DFT results

formula & symmetry & case & measured & functional & remark & result \\
\hline
K$_6$Cl$_5$Br & C2/m, #12 & - & - & DFT (PBE) & - & shear modulus (Hill average) 10.18 GPa; Young's modulus (Hill average) 25.82 GPa \\
Ni2GeSi & P21/m & (010) surface, 5.1 Å film & - & DFT (PBE) & - & work function 4.57 eV \\
lanthanum aluminium oxide (LaAlO$_3$) & I4/mcm, #140 & (100) slab, slab thickness = 8.1 Å & - & DFT (PBE) & - & ionization energy 6.07 eV \\
Ta$_3$Ge$_5$Si (001) surface & C2, #5 & slab thickness = 6.8 Å & - & DFT (PBE) & - & surface energy 1.72 J/m² \\
NbWCrN3 & P3m1 & Sb substituting for Nb (site 1 of 2), 25% Sb & - & DFT (PBEsol) & - & mean distance from the doped site to its 6 nearest neighbours 2.866 Å; change in volume per atom 10.65 % \\
ordered SnSSe$_{0.5}$Te$_{0.5}$ & P3m1, #156 & Br on the S site (site 3 of 4), 1/12 substitution & - & r2SCAN+rVV10 & - & density of states within about 0.4 eV of the Fermi level 0.230 states/eV per atom \\
ordered Hf$_{0.5}$Zr$_{0.5}$O$_2$ (100) surface & Cmmm, #65 & slab thickness = 3.4 Å & - & DFT (PBEsol) & - & work function 5.89 eV \\
Li$_2$HCl (11$\bar{2}$0) surface & R$\bar{3}$m, #166 & slab thickness = 5.0 Å & - & HSE06@PBE & - & ionization energy 5.82 eV \\
Fe2PtNi9 & P-3m1 & - & - & PET-OMat-S (machine-learned potential) & - & elastic constant C44 76.01 GPa \\
ZrCo$_2$Si$_2$ (100) surface & I4/mmm, #139 & slab thickness = 7.4 Å & - & DFT (PBEsol) & - & work function 4.60 eV \\
BiSbSeTe$_2$ & R3m, #160 & 2D sheet, 1L & - & SevenNet-0+D3(BJ) (machine-learned potential) & - & formation energy -0.15 eV per atom \\
copper monoiodide (CuI) & P3m1, #156 & 2D sheet, 1L & - & PBE+D3(BJ) & - & cleavage energy 0.33 J/m² \\
Sb₂SSeTe & R3m, no. 160 & freestanding sheet, 2 layers & - & PBE+D3(BJ) & - & electron effective mass 0.12 electron masses \\
Ge$_2$Si$_4$C & Cm, #8 & Mg on the Si site (site 1 of 8), 1/16 substitution & - & DFT (r2SCAN) & doubtful & substitution energy 1.74 eV \\
ottemannite Sn2S3 & Pnma & (010) surface, 7.6 Å film & - & HSE06@PBE & - & theoretical smallest direct gap 2.515 eV \\
Y2Sc3N5 & I4/mmm & O substituting for N (next to 6 Sc), 20% O & - & DFT (PBEsol) & doubtful & net spin moment of the cell 0.083 μB; largest spin moment on one atom 0.049 μB \\
Zn$_3$MgCd$_2$O$_6$ & P1, #1 & - & - & DFT (r2SCAN) & - & density 5.646 g/cm³; mean distance to the nearest neighbour 2.003 Å; lattice constant a 5.813 Å; lattice constant b 5.817 Å; lattice constant c 6.376 Å; mean distance from Zn to its 4 nearest neighbours 1.996 Å \\
α-cristobalite germanium(IV) oxide & P4$_1$2$_1$2, #92 & - & GeO2 (P42/mnm): volume = 9.26 Å³/atom (diffraction) & DFT (PBE) & - & volume 15.8 Å³ per atom \\
AgCaPO$_4$ & Cmcm, #63 & - & - & PBE0 & - & theoretical widest gap near the Fermi level 4.503 eV; theoretical gap between filled and empty levels 4.503 eV \\
stishovite (silicon(IV) oxide) & - & (100) slab, slab thickness = 18.9 Å & SiO2 (amorphous): ionisation energy = 9.4 eV & LAK & - & ionization energy 9.07 eV \\
ordered Zn$_{0.5}$Cd$_{0.5}$S & P$\bar{4}$m2, #115 & - & - & Stillinger-Weber (force field) & - & volume 22.2 Å³ per atom \\
GeSi2C3 & P3m1 & neutral Ge vacancy, 24-atom cell & - & DFT (PBE) & - & mean outward shift of the defect site's first shell of neighbours 0.167 Å; largest shift of a host atom 0.182 Å \\
AlInScN$_3$ (11$\bar{2}$0) surface & P3m1, #156 & slab thickness = 7.8 Å & - & revPBE & - & ionization energy 3.71 eV \\
Ni$_2$CoRuSi$_8$ & Cmmm, #65 & Ag on the Ni site, 1/4 substitution & - & PET-OMat-S (machine-learned potential) & - & substitution energy 2.68 eV \\
PbBaSSe (11$\bar{2}$0) surface & R3m, #160 & slab thickness = 6.8 Å & - & HSE06@PBE & - & electron affinity 2.68 eV \\
CdS & P-3m1 & Cl substituting for S, 1 in 18 & undoped CdS (hexagonal (greenockite)): band gap = 2.42 eV (direct) & r2SCAN+rVV10 & - & theoretical widest gap near the Fermi level 1.024 eV; theoretical gap between filled and empty levels 0.000 eV \\
ordered Cd$_{0.5}$Zn$_{0.5}$Al$_{0.5}$Ga$_{1.5}$O$_4$ & Cm, #8 & - & - & MACE-MPA-0 (machine-learned potential) & - & shear modulus (Hill average) 71.02 GPa; Young's modulus (Hill average) 187.4 GPa; highest zone-centre vibration of the computed cell 667.2 cm⁻¹; energy of mixing from CdZnGa4O8 and CdZnAl4O8 in the C2/m structure 8.243 meV/atom \\
TiO2-II & Pbcn & (001) surface, 7.4 Å film & TiO2 (phase not stated): electron affinity = 3.9 eV & SCAN & - & electron affinity 4.50 eV \\
ordered WS$_{1.5}$Se$_{0.5}$ & Pmn2$_1$, #31 & - & - & PBE+D3(BJ) & - & theoretical smallest direct gap 1.332 eV \\
CrAl$_3$Zn$_2$S$_8$ & R$\bar{3}$m, #166 & - & - & DFT (PBE) & - & magnetic moment 0.21 μB per atom \\
Y2CSe & R-3m & - & - & MACE-MPA-0 (machine-learned potential) & - & shear modulus (Hill average) 67.66 GPa; Young's modulus (Hill average) 165.8 GPa; elastic constant C11 188.8 GPa; elastic constant C12 56.32 GPa; elastic constant C13 56.24 GPa; elastic constant C33 189.5 GPa \\
AuCa$_3$ (010) surface & Pnma, #62 & slab thickness = 14.6 Å & - & DFT (r2SCAN) & - & density of states within about 0.2 eV of the Fermi level 0.822 states/eV per atom \\